Calculations on FeMnTa in Amm2, orthorhombic with DFT (PBEsol) yield a net magnetization of 0.0 μB/atom.
With DFT (PBE), we obtain for C15 Fe₂Sc a net magnetization of 0.9 μB/atom. Measurements on Fe2Sc (P63/mmc) find a saturation moment per atom of 0.7733 μB (powder, 4 K, magnetometry).
Calculations on MnMgF₄ in Cmmm, orthorhombic (+2% uniaxial strain parallel to [010]) with RPBE yield a net magnetization of 0.8 μB/atom.
Calculations on VWO5 in I4mm (on the lattice of HfWO5) with DFT (PBEsol) yield a net magnetization of 0.1 μB/atom.
Calculations on Fe₁₂As₃P₄ in P6̄, hexagonal with DFT (PBE) yield a net magnetization of 0.7 μB/atom.
Calculations on Heusler AlZr₂Ti (cell parameters taken from HfZr₂Al) with DFT (PBE) (remark: doubtful) yield a net magnetization of 0.5 μB/atom.
With SCAN, we obtain for TiFeLaSrO₆ in F4̄3m, cubic (cell parameters taken from BaLaFeTiO₆) a net magnetization of 0.5 μB/atom.
With DFT (PBEsol), we obtain for CrTiCN in R3m (-2% biaxial strain in the (0001) plane) (remark: doubtful) a net magnetization of 0.2 μB/atom.
Calculations on VRuBa₂O₆ in P4/mmm, tetragonal (+1% uniaxial strain parallel to [110]) with DFT (PBE) yield a net magnetization of 0.1 μB/atom.
With DFT (PBE), we obtain for Bi2Mn2O3Se2 in I4/mmm (+3% uniaxial strain along [100]) (remark: not the ground state) a net magnetization of 1.0 μB/atom.
With PW91, we obtain for a sheet of ScFeCl6 a net magnetization of 0.6 μB/atom.
With SCAN, we obtain for NiPS₃ (nickel phosphorus trisulfide) in C2/m, monoclinic ((001) biaxial strain, ε = -1%) a net magnetization of 0.0 μB/atom.
With DFT (PBE), we obtain for Au₂NiPt in P2/m, monoclinic a net magnetization of 0.1 μB/atom.
With DFT (PBEsol), we obtain for FePd in R-3m (-3% biaxial strain in the (0001) plane, other dimensions held) a net magnetization of 1.5 μB/atom. Experiment gives unstrained FePd (alloy, Fm-3m) a saturation moment per atom of 1.685 μB (magnetic induction).
Calculations on AlGaMn₄B₄ in C2/m, monoclinic (under biaxial strain of +1.5% in the (010) plane, other dimensions fixed) with DFT (PBE) yield a net magnetization of 0.2 μB/atom.
With DFT (r2SCAN), we obtain for Co₇Pt₂Fe₂Mn in Pmm2, orthorhombic ([100]–[010] shear strain: +4.5%) a net magnetization of 1.9 μB/atom.
Calculations on a two-dimensional crystal of SnVS₄ (-0.75% in-plane biaxial strain) with DFT-LDA yield a net magnetization of 0.0 μB/atom.
With DFT (PBEsol), we obtain for Co₂VGe in Fm3̄m, cubic (8 GPa) a net magnetization of 0.7 μB/atom.
With DFT-LDA, we obtain for VWO₄ in Pnc2, orthorhombic a net magnetization of 0.2 μB/atom.
With DFT (PBEsol), we obtain for PdIrMn₂ in C2/m, monoclinic ((001) biaxial strain, ε = -1%) a net magnetization of 0.0 μB/atom.
Calculations on RhGd₂Si₃ in P6₃/mmc, hexagonal with PBE+U yield a net magnetization of 0.0 μB/atom.
With DFT (PBE), we obtain for AlCuRbN₂ in P4̄m2, tetragonal ((001) biaxial strain, ε = +0.5%) a net magnetization of 0.1 μB/atom.
Calculations on MnCdTe₂ in Cmmm, orthorhombic ((100) biaxial strain, ε = +2%) with PBE0 yield a net magnetization of 0.0 μB/atom.
With PBE+U, we obtain for Au₃Eu₃Sb₄ in I4̄3d, cubic a net magnetization of 0.0 μB/atom.
Calculations on VHfO₄ in P4̄2₁m, tetragonal ((001) biaxial strain, ε = -2%) with DFT (PBE) yield a net magnetization of 0.2 μB/atom.
Calculations on Bi₂CoLi₆ in P6̄2m, hexagonal with DFT (PBEsol) yield a net magnetization of 0.1 μB/atom.
Calculations on CrFeLuO₄ in R3m, rhombohedral (+1.2% uniaxial strain parallel to [0001]) with DFT (PBE) yield a net magnetization of 1.1 μB/atom.
With DFT (r2SCAN), we obtain for Pb₂FeTaO₆ (lead iron tantalate) in P4/mmm, tetragonal ([110]–[001] shear strain: +5.4%) (remark: not the ground state) a net magnetization of 0.5 μB/atom.
With DFT-LDA, we obtain for PbZnEr in F4̄3m, cubic ((001) biaxial strain, ε = -1.5%) (remark: not the ground state) a net magnetization of 0.7 μB/atom.
With vdW-DF-cx, we obtain for Ti₃BaO₆ in P4/mmm, tetragonal a net magnetization of 0.2 μB/atom.
With revPBE, we obtain for Mn in Im-3m (remark: not the ground state; doubtful) a net magnetization of 0.9 μB/atom.
With DFT (PBE), we obtain for NiPtCoRu in Pmmm, orthorhombic (cell parameters taken from FeCoPtNi) a net magnetization of 0.6 μB/atom.